Computed values

HSE06+D3 run on Cd2ZnSe2S [#36] finished: calculated least direct gap = 2.09 eV, calculated band gap with spin-orbit coupling = 2.00 eV, density = 5.41 g/cm³, energy above competing phases = 21 meV/atom
r2SCAN+rVV10 run on ordered Cd0.2Zn0.8Se [#119] finished: calculated least direct gap = 1.59 eV; vs measured: Cd0.2Zn0.8Se (alloy, zincblende, F-43m): band gap = 2.37 eV (film, 300 K, spectroscopic ellipsometry)
DFT (r2SCAN) run on MgInGaO4 [#160] finished: calculated least direct gap = 2.89 eV
hybrid DFT (HSE06) run on MnSb2O6 [P321] finished: calculated least direct gap = 2.28 eV, density = 6.16 g/cm³, energy above competing phases = -32 meV/atom; vs measured: MnSb2O6 (P321): band gap = 1.78 eV (nanostructure, photoacoustic spectroscopy)